Calculated properties

We ran SevenNet-0+D3(BJ) (machine-learned potential) on orthorhombic ordered Ta$_{0.5}$Nb$_{0.5}$P in Imm2 and found that its shear modulus (Hill average) is 79.29 GPa, its Young's modulus (Hill average) is 211.6 GPa, its Poisson's ratio (Hill average) is 0.335, its longitudinal speed of sound in a polycrystal is 5.969 km/s, its transverse speed of sound in a polycrystal is 2.976 km/s and its elastic Debye temperature is 398.1 K.
When trigonal ClCo$_2$P in P3m1 is calculated with PET-OMat-S (machine-learned potential), the shear modulus (Hill average) is 16.01 GPa, the Young's modulus (Hill average) is 45.06 GPa, the elastic constant C11 is 92.51 GPa, the elastic constant C12 is 49.31 GPa, the elastic constant C13 is 72.71 GPa and the elastic constant C33 is 237.8 GPa.
When cubic perovskite BaO$_3$Zr (Pm-3m starting model) is calculated with GGA-PBEsol, the shear modulus (Hill average) is 99.00 GPa, the Young's modulus (Hill average) is 247.0 GPa, the elastic constant C11 is 322.6 GPa, the elastic constant C12 is 83.15 GPa and the elastic constant C44 is 87.17 GPa. In the lab, it shows a shear modulus of 103 GPa and a Young's modulus of 243 GPa.
When tetragonal ordered NiGa$_{0.4}$Al$_{0.6}$ in P4/mmm is calculated with PET-OMat-S (machine-learned potential), the shear modulus (Hill average) is 60.54 GPa, the Young's modulus (Hill average) is 160.6 GPa, the elastic constant C11 is 190.8 GPa, the elastic constant C12 is 136.5 GPa, the elastic constant C13 is 135.9 GPa and the elastic constant C33 is 191.1 GPa.
When Sr2HfGeO6 in Fm-3m (at 5 GPa) is calculated with GGA-PBEsol, the shear modulus (Hill average) is 118.7 GPa, the Young's modulus (Hill average) is 299.4 GPa, the elastic constant C12 is 116.2 GPa and the elastic constant C44 is 107.0 GPa.
When trigonal N$_2$NbZr in P3m1 is calculated with PET-MAD-S 1.6 (machine-learned potential), the shear modulus (Hill average) is 102.5 GPa, the Young's modulus (Hill average) is 267.9 GPa, the elastic constant C11 is 356.2 GPa, the elastic constant C12 is 143.5 GPa, the elastic constant C13 is 186.2 GPa and the elastic constant C33 is 327.3 GPa.
When Ge-III is calculated with Tersoff (force field), the shear modulus (Hill average) is 22.03 GPa, the Young's modulus (Hill average) is 54.13 GPa, the energy relative to the lonsdaleite structure is 484.7 meV/atom, the Poisson's ratio (Hill average) is 0.229, the Vickers hardness (empirical estimate) is 3.326 GPa and the longitudinal speed of sound in a polycrystal is 3.363 km/s. As measured, Ge (Fd-3m) has a shear modulus of 52 GPa (300 K), a Young's modulus of 131.6 GPa (isotropic aggregate from single-crystal elastic data), a Poisson's ratio of 0.207 (isotropic average of measured elastic constants), a microindentation hardness of 800 kgf/mm², or 7.85 GPa (single crystal) and a longitudinal speed of sound of 5.41 km/s.
When rock-salt HgTe is calculated with MACE-MPA-0 (machine-learned potential), the shear modulus (Hill average) is 13.94 GPa, the Young's modulus (Hill average) is 37.90 GPa, the energy relative to the wurtzite structure is 142.6 meV/atom, the Poisson's ratio (Hill average) is 0.360, the longitudinal speed of sound in a polycrystal is 2.623 km/s and the transverse speed of sound in a polycrystal is 1.228 km/s. Measurements on HgTe (F-43m) find a shear modulus of 14.6 GPa (290 K, Hill average from single-crystal stiffnesses), a Young's modulus of 39.4 GPa (290 K, Hill average from single-crystal stiffnesses), a Poisson's ratio of 0.344 (isotropic average of measured elastic constants) and a longitudinal speed of sound of 2.76 km/s (298 K).
We ran MACE-MPA-0 (machine-learned potential) on trigonal ordered Mg$_{0.75}$Zn$_{0.25}$O in P3m1 and found that its shear modulus (Hill average) is 47.73 GPa, its Young's modulus (Hill average) is 126.7 GPa, its elastic constant C11 is 195.5 GPa, its elastic constant C12 is 103.5 GPa, its elastic constant C13 is 75.43 GPa and its elastic constant C33 is 200.0 GPa.
When ScAlN2 in P4/mmm is calculated with LDA, the shear modulus (Hill average) is 187.4 GPa, the Young's modulus (Hill average) is 445.6 GPa, the elastic constant C11 is 511.5 GPa, the elastic constant C12 is 68.38 GPa and the elastic constant C13 is 140.1 GPa.
We ran PET-OMat-S (machine-learned potential) on cubic AgNi$_2$Te$_4$ in Fd-3m and found that its shear modulus (Hill average) is 19.21 GPa, its Young's modulus (Hill average) is 52.16 GPa, its elastic constant C11 is 83.20 GPa, its elastic constant C12 is 49.99 GPa, its elastic constant C44 is 21.18 GPa and its Poisson's ratio (Hill average) is 0.358.
When rhombohedral Al$_6$As$_2$C$_3$ in R-3m is calculated with MACE-MPA-0 (machine-learned potential), the shear modulus (Hill average) is 33.19 GPa, the Young's modulus (Hill average) is 90.37 GPa, the elastic constant C11 is 149.2 GPa, the elastic constant C12 is 95.19 GPa, the elastic constant C13 is 70.06 GPa and the elastic constant C33 is 211.4 GPa.
When CdZnS2 in P3m1 (on the lattice of CdZnSe2) is calculated with PET-OMat-S (machine-learned potential), the shear modulus (Hill average) is 20.11 GPa, the Young's modulus (Hill average) is 49.02 GPa, the elastic constant C11 is 54.74 GPa, the elastic constant C12 is 18.20 GPa, the elastic constant C13 is 11.86 GPa and the elastic constant C33 is 68.16 GPa.
When wurtzite InP in P63mc is calculated with GGA-PBE, the shear modulus (Hill average) is 31.10 GPa, the Young's modulus (Hill average) is 79.50 GPa, the elastic constant C11 is 104.7 GPa, the elastic constant C12 is 42.37 GPa and the elastic constant C13 is 30.68 GPa. Experiment gives InP (zincblende, F-43m) a shear modulus of 36.5 GPa (isotropic polycrystal average) and a Young's modulus of 93.8 GPa (isotropic polycrystal average).
When orthorhombic ordered InP$_{0.25}$As$_{0.75}$ in Amm2 is calculated with PET-MAD-S 1.6 (machine-learned potential), the shear modulus (Hill average) is 24.99 GPa, the Young's modulus (Hill average) is 65.53 GPa, the Poisson's ratio (Hill average) is 0.311, the Vickers hardness (empirical estimate) is 3.774 GPa, the longitudinal speed of sound in a polycrystal is 4.125 km/s and the transverse speed of sound in a polycrystal is 2.160 km/s.
When orthorhombic ScSi$_2$V in Pmma is calculated with MACE-MPA-0 (machine-learned potential), the shear modulus (Hill average) is 14.80 GPa, the Young's modulus (Hill average) is 42.48 GPa, the Poisson's ratio (Hill average) is 0.435, the longitudinal speed of sound in a polycrystal is 5.517 km/s, the transverse speed of sound in a polycrystal is 1.871 km/s and the elastic Debye temperature is 257.3 K.
When NiAs-type BiPt in P6$_3$/mmc is calculated with MACE-MPA-0 (machine-learned potential), the shear modulus (Hill average) is 27.14 GPa, the Young's modulus (Hill average) is 74.74 GPa, the elastic constant C11 is 127.3 GPa, the elastic constant C12 is 91.52 GPa, the elastic constant C13 is 72.57 GPa and the elastic constant C33 is 188.9 GPa.
We ran MACE-MPA-0 (machine-learned potential) on BaCaSn2O6 in P4/mmm and found that its shear modulus (Hill average) is 80.13 GPa, its Young's modulus (Hill average) is 202.3 GPa, its elastic constant C11 is 262.8 GPa, its elastic constant C12 is 87.46 GPa, its elastic constant C13 is 77.53 GPa and its elastic constant C33 is 266.6 GPa.
When cubic Ca$_2$MgO$_6$Te in Fm-3m is calculated with r²SCAN, the shear modulus (Hill average) is 92.46 GPa, the Young's modulus (Hill average) is 228.1 GPa, the elastic constant C11 is 274.6 GPa, the elastic constant C12 is 76.57 GPa and the elastic constant C44 is 88.33 GPa.
When monoclinic ordered PbS$_{0.25}$Se$_{0.25}$Te$_{0.5}$ in C2/m is calculated with SevenNet-0 (machine-learned potential), the shear modulus (Hill average) is 19.18 GPa and the Young's modulus (Hill average) is 49.81 GPa.
When NaCuS in P4/nmm (on the lattice of NaCuSe) is calculated with PET-OMat-S (machine-learned potential), the shear modulus (Hill average) is 12.81 GPa, the Young's modulus (Hill average) is 31.28 GPa, the elastic constant C11 is 48.38 GPa, the elastic constant C12 is 12.49 GPa, the elastic constant C13 is 11.40 GPa and the elastic constant C33 is 18.79 GPa.
When orthorhombic Cd$_7$S$_4$Se$_4$Sn in Cmmm is calculated with MACE-MPA-0 (machine-learned potential), the shear modulus (Hill average) is 27.56 GPa, the Young's modulus (Hill average) is 71.85 GPa, the Poisson's ratio (Hill average) is 0.303, the longitudinal speed of sound in a polycrystal is 3.980 km/s, the transverse speed of sound in a polycrystal is 2.114 km/s and the elastic Debye temperature is 248.3 K.
When tetragonal GaMn$_2$NNi in P4/mmm is calculated with SevenNet-l3i5 (machine-learned potential), the shear modulus (Hill average) is 63.19 GPa, the Young's modulus (Hill average) is 158.8 GPa, the elastic constant C11 is 388.5 GPa, the elastic constant C12 is 21.42 GPa, the elastic constant C13 is 11.11 GPa and the elastic constant C33 is 180.4 GPa.
We ran PET-OMat-S (machine-learned potential) on face-centered cubic Hf and found that its shear modulus (Hill average) is 39.27 GPa, its Young's modulus (Hill average) is 102.7 GPa, its elastic constant C11 is 115.9 GPa, its elastic constant C12 is 75.03 GPa, its elastic constant C44 is 60.73 GPa and its Poisson's ratio (Hill average) is 0.307. Measurements on Hf (hcp, P63/mmc) find a shear modulus of 56 GPa (polycrystal, 298 K), a Young's modulus of 138 GPa and a Poisson's ratio of 0.3.